{"compound": "La1 Ru1 Sc1", "space_group": "P4/nmm", "method": "hybrid DFT (HSE06)", "atomic volume [Å³ per atom]": 23.3}
{"compound": "In1 Li5 O4", "space_group": "C2/m", "method": "MACE-MPA-0+D3(BJ) (machine-learned potential)", "lowest optical phonon frequency at Γ (imaginary shown as negative) [cm^-1]": 128.8}
{"compound": "Ba1 F6 Li1 Zn1", "space_group": "P312", "method": "PET-MAD-S 1.6 (machine-learned potential)", "lowest optical phonon frequency at Γ (imaginary shown as negative) [cm^-1]": 45.58}
{"compound": "Li1 Na1 O4 S1", "space_group": "I-4", "method": "DFT (PBEsol)", "modulus of rigidity (Hill average) [GPa]": 13.21, "Young's modulus (Voigt–Reuss–Hill average) [GPa]": 35.47, "elastic stiffness coefficient c11 [GPa]": 57.91, "elastic stiffness coefficient c12 [GPa]": 26.91, "elastic stiffness coefficient c13 [GPa]": 30.64}
{"compound": "spinel ZnGa2O4", "space_group": "Fd-3m", "method": "hybrid DFT (HSE06)", "calculated Eg [eV]": 4.35}
{"compound": "Hf3Rh2Pt", "space_group": "P4/mmm", "method": "SOGGA11", "atomic volume [Å³ per atom]": 18.0}
{"compound": "Al1 As6 In5", "space_group": "P3m1", "system": "uniaxial strain ε = -0.75% along [1-100]", "method": "DFT (r2SCAN)", "⟨ε⊥⟩ [%]": 0.200}
{"compound": "Ga2 Mg1 S4", "space_group": "Cmcm", "method": "DFT (PBEsol)", "E_form [eV atom⁻¹]": -0.78}
{"compound": "Ga1 Li2 O4 Sc1", "space_group": "P2/m", "method": "DFT (r2SCAN)", "Li-site bond length averaged over the 6 nearest neighbours [Å]": 2.177}
{"compound": "Cl1 In1 S1", "space_group": "P3m1", "method": "r²SCAN0", "calculated direct gap Eg,dir [eV]": 4.151}
{"compound": "RuB2", "space_group": "Pmmn", "system": "+0.5% biaxial strain in the (010) plane", "method": "TPSS", "average DOS within approximately ±0.2 eV of the Fermi level [states/eV per atom]": 0.212}
{"compound": "InGa5As6", "space_group": "P31m", "method": "DFT (PBEsol)", "compression modulus [GPa]": 67}
{"compound": "As1 Cu1 Na2 Se4", "space_group": "I-42m", "method": "DFT (r2SCAN)", "remark": "without LO-TO splitting", "highest phonon wavenumber at q = 0 (without LO–TO splitting) [cm^-1]": 272}
{"compound": "F8 La1 Li5", "space_group": "I-4m2", "method": "hybrid DFT (HSE06)", "lattice constant a [Å]": 6.910, "c-axis length [Å]": 6.526, "crystallographic density Dx [g/cm^3]": 3.470, "mean nearest-neighbour distance [Å]": 1.947}
{"compound": "GaF3", "space_group": "R-3c", "method": "DFT (PBEsol)", "compression modulus [GPa]": 38, "measured": "bulk modulus 28 GPa (powder, angle-dispersive X-ray diffraction up to 10 GPa)"}
{"compound": "Ag2Al", "space_group": "Cmcm", "method": "optB88-vdW", "average DOS within approximately ±0.2 eV of the Fermi level [states/eV per atom]": 0.278}
{"compound": "Au2Al2SSe3", "space_group": "C2", "method": "HSE06+BSE", "589 nm refractive index with excitonic contributions included": 3.056}
{"compound": "ordered In0.25Ga0.5Al0.25P", "space_group": "P-42m", "system": "+0.5% (001) biaxial strain", "method": "hybrid DFT (HSE06)", "calculated Eg [eV]": 2.17}
{"compound": "Bi3 Ga2 In3 P2", "space_group": "C2", "method": "WC", "calculated Eg [eV]": 0.00}
{"compound": "SrHfV2O8", "space_group": "C2/m", "method": "DFT (r2SCAN)", "lowest optical phonon frequency at Γ (imaginary shown as negative) [cm^-1]": 34.45, "one-third of the trace of the high-frequency dielectric tensor": 3.602, "directionally averaged long-wavelength refractive index": 1.898}
{"compound": "Ge1 In2 S1", "space_group": "R-3m", "system": "constrained to the In2SiS lattice", "method": "DFT (PBEsol)", "remark": "without LO-TO splitting", "highest phonon wavenumber at q = 0 (without LO–TO splitting) [cm^-1]": 182}
{"compound": "La3 O12 Ta2 Y2", "space_group": "Cm", "method": "SevenNet-l3i5 (machine-learned potential)", "compression modulus [GPa]": 139}
{"compound": "ordered HfS0.75Se0.5Te0.75", "space_group": "P3m1", "method": "r²SCAN+rVV10", "average DOS within approximately ±0.4 eV of the Fermi level [states/eV per atom]": 0.317}
{"compound": "Ag2CdGeSeTe3", "space_group": "Cm", "method": "MACE-MPA-0 (machine-learned potential)", "atomic volume [Å³ per atom]": 31.9}
{"compound": "ordered Mg0.5Cd0.5Te", "space_group": "Pmn2_1", "method": "DFT (LDA)", "remark": "doubtful: it includes the strain energy of another functional's geometry", "E_form [eV atom⁻¹]": -0.58}
{"compound": "Li1 Lu1 S2", "space_group": "R-3m", "method": "r²SCAN+D4", "low-frequency dielectric constant": 16.9}
{"compound": "ordered K0.5Rb0.5AgO2", "space_group": "Amm2", "system": "P = 10 GPa", "method": "hybrid DFT (HSE06)", "calculated Eg [eV]": 2.19}
{"compound": "Ti3Pt", "space_group": "Pm-3n", "system": "+3% shear strain between [001] and [110]", "method": "DFT (PBEsol)", "lowest optical phonon frequency at Γ (imaginary shown as negative) [cm^-1]": 115.3}
{"compound": "Ni7Al", "space_group": "I4/mmm", "system": "+1.5% biaxial strain in the (100) plane, other dimensions held", "method": "hybrid DFT (HSE06)", "calculated Eg [eV]": 0.00}
{"compound": "Ag1 P1 Sr1", "space_group": "P-6m2", "method": "PET-OMAD-S (machine-learned potential)", "lowest optical phonon frequency at Γ (imaginary shown as negative) [cm^-1]": 106.1}
{"compound": "InZn2", "space_group": "I4/mmm", "method": "PET-OMat-S (machine-learned potential)", "E_form [eV atom⁻¹]": 0.09}
{"compound": "Cl6 Mg1 Sb1 Tl1", "space_group": "P312", "method": "rMS-RPBEl", "remark": "doubtful", "directionally averaged hole effective mass (harmonic mean) [mₑ]": 3.889}